Calculations on rock-salt SnTe with PBE yield a volume of 32.7 Å³ per atom. In experiments on it, the volume is 31.55 Å³/atom (diffraction).
With PBEsol, we obtain for MnNbO4 (Cmmm) (remark: not the ground state) a bulk modulus of 143 GPa.
With rev-vdW-DF2, we obtain for Ge2O3 (Cmcm) a mean electron effective mass of 0.83 electron masses.
Calculations on 4H-Ge with optB88-vdW yield a lowest optical phonon at the zone centre (negative if imaginary) of 45.67 cm⁻¹.